Calculated properties

Experiment gives Cd0.5Zn0.5S0.5Se0.5 (wurtzite, P63mc) a band gap of 2.45 eV (film, 300 K, optical transmission). When Cd1 S1 Se1 Zn1 (P6₃mc) is calculated with M05-2X, the calculated bandgap is 4.54 eV.
When Cu1 P1 S3 (P42/mnm) at ambient pressure is measured, the band gap is 2.2 eV (298 K, UV-vis diffuse reflectance). We ran DFT-LDA on Cu1 P1 S3 (P4₂/mnm) (under 2 GPa) and found that its calculated minimum direct energy gap is 1.112 eV.